DFT results

TiW (space group Cmmm), biaxial ε_∥ = +1%, (001) plane / PET-OMat-S (machine-learned potential) / mean atomic volume 16.3 Å³/atom
SiGe (space group I-4m2), biaxial ε_∥ = -0.8%, (001) plane / PET-OMAD-S (machine-learned potential) / lowest optical phonon frequency at Γ (imaginary shown as negative) 79.83 1/cm
cubic calcium zirconium trioxide (space group Pm-3m), P = 4.5 GPa / rigid-ion Morse (force field) / mean atomic volume 13.7 Å³/atom; vs experiment: CaZrO3 (Pm-3m) at ambient pressure: volume 12.99 Å³/atom (diffraction)
antifluorite dimagnesium germanide / DFT (r2SCAN) (remark: without LO-TO splitting) / top zone-centre optical mode 264 1/cm
MgZn5O6 (space group P-4m2) / WC / calculated min. direct gap 0.860 eV
K2AgBiSb2 (space group P-4m2) / DFT (PBE) / calculated E_gap 0.00 eV
InB4AsSb4 (space group R3m) / DFT (PBE) / formation enthalpy 0.34 eV per atom
thortveitite-type indium digermanate, -1.5% [001] uniaxial strain / DFT (PBE) / calculated E_gap 1.99 eV; vs experiment: unstrained In2Ge2O7 (C2/m): band gap 4.43 eV
MoFeB2 (space group Pmc21) / DFT (PBEsol) / cell length a 2.975 Å / cell parameter along the b axis 4.327 Å / lattice constant c 5.669 Å / density ρ 7.894 g cm⁻³ / average nearest-neighbor distance 1.987 Å / shortest bond length from Mo to its first coordination sphere 2.254 Å
In6N5P (space group P3m1) / GFN1-xTB (tight binding) / mean atomic volume 18.8 Å³/atom
Na2KBiF6 (space group Fm-3m) / PET-MAD-S 1.6 (machine-learned potential) / lowest optical phonon frequency at Γ (imaginary shown as negative) -146.6 1/cm
Fe6CuSn4 (space group R-3m), P = 10 GPa / DFT (PBEsol) / N(E) within ~0.4 eV of E_F 0.670 states/eV per atom / DOS spin polarization near E_F -30.83 % / maximum spin magnetic moment on a single atom 2.027 μB
zinc monoxide, +1% [1-100] uniaxial strain / PW91 / hole conductivity effective mass (directional harmonic mean) 0.481 m_0 / total energy per atom referenced to zero strain 0.346 meV per atom / uniaxial tensile stress (negative in compression) 0.858 GPa; vs experiment: unstrained ZnO (P63mc): hole mass 0.59 m_e (overall value)
LuRbTe2 (space group I4/mcm) / SevenNet-0 (machine-learned potential) / elastic stiffness constant C44 4.15 GPa / Poisson's ratio (Voigt–Reuss–Hill average) 0.301 / longitudinal wave velocity of the polycrystalline aggregate 1.945 km/s / transverse elastic wave velocity in the polycrystal 1.038 km/s / θ_D from the mean sound velocity 100.1 K
In2Ga3Sb5 (space group Imm2), -3.6% [100] uniaxial strain / LAK / calculated E_gap 0.16 eV; vs experiment: unstrained Ga0.6In0.4Sb (alloy, F-43m): band gap 0.4 eV (polycrystal, 300 K, electrical and optical)
MgHgSe2 (space group R3m), biaxial ε_∥ = +1.6%, (0001) plane / HSE06@PBE / calculated E_gap 0.90 eV
WMo4 (space group Fmmm), under +5.4% shear between [001] and [010] / rev-vdW-DF2 / N(E) within ~0.2 eV of E_F 0.616 states/eV per atom
cupric selenate (space group Cmcm), +1.5% [100] uniaxial strain / DFT (PBEsol) / first-shell O bond distance (max.) 1.703 Å / avg. transverse strain ε_T -0.584 %
magnesium tin nitride (space group R3m) / MACE-MPA-0 (machine-learned potential) / elastic stiffness constant C44 46.56 GPa / Poisson's ratio (Voigt–Reuss–Hill average) 0.309 / longitudinal wave velocity of the polycrystalline aggregate 6.489 km/s / transverse elastic wave velocity in the polycrystal 3.414 km/s / θ_D from the mean sound velocity 464.9 K
Ca2TiSnO6 (space group P4/mmm), P = 9 GPa / PET-OMat-S (machine-learned potential) / mean atomic volume 12.0 Å³/atom
TiNbCuAl5 (space group P4/mmm), biaxial ε_∥ = -2%, (001) plane / PET-MAD-S 1.6 (machine-learned potential) / mean atomic volume 14.9 Å³/atom
CoCu3 (space group Pmm2) / DFT (PBEsol) / lowest optical phonon frequency at Γ (imaginary shown as negative) 108.0 1/cm
HfNbTi2Si4 (space group Pmmm), biaxial ε_∥ = -1.6%, (100) plane / DFT (PBEsol) / N(E) within ~0.2 eV of E_F 0.570 states/eV per atom / total energy per atom referenced to zero strain 5.489 meV per atom / mean in-plane stress σ_∥ (positive = tensile) -3.492 GPa
HfSnSi2O8 (space group I-4m2) / DFT (LDA) / average electron effective mass 0.43 m_0
Cr6Ru4Ni2B (space group Fd-3m) / DFT (PBE) / cell length a 10.85 Å
tetragonal zirconium trialuminide, P = 8 GPa / PET-OMat-S (machine-learned potential) / mean atomic volume 16.3 Å³/atom; vs experiment: ZrAl3 (I4/mmm) at ambient pressure: volume 17.26 Å³/atom (diffraction)
LuAlTa2O8 (space group P2) / DFT (PBE) / mean atomic volume 11.6 Å³/atom
Sb2SeTe2, sheet, +0.5% biaxial strain in its plane / DFT (PBEsol) / IP 5.00 eV
Na2BiSbO6 (space group R3), +1% biaxial strain in the (0001) plane / PBE0@PBE / calculated E_gap 3.73 eV
Pd2GeSi (space group P21/m), +0.75% uniaxial strain along [010] / DFT (PBE) / N(E) within ~0.2 eV of E_F 0.279 states/eV per atom
InGaTe2, 2D sheet / DFT (PBE) (remark: doubtful) / IP 5.40 eV
InGa4P2Sb3 (space group R3m) / PET-MAD-S 1.6 (machine-learned potential) / mean atomic volume 26.4 Å³/atom